Simulation summary

Compound & Symmetry & Method & Calculated VBM–CBM gap [eV] & experiment \\
\hline
rhombohedral HgCd4Te5 & R3m, No. 160 & G0W0 with spin-orbit coupling & 0.86 & HgCd4Te5 (alloy, F-43m): band gap 1.05 eV (300 K, optical transmission) \\
ilmenite-type MgSnO3 & R-3 & r2SCANh & 4.48 & MgSnO3 (phase not stated): optical gap 3.38 eV (film, direct allowed, spray-deposited from 1:1 Mg:Sn solution, annealed at 500 C, Tauc plot) \\
triclinic Ba18Sr35MgO54 & P1, No. 1 & DFT-HSE06 & 4.10 & - \\
BaCo4O8 & R-3m & DFT-HSE06 & 2.43 & - \\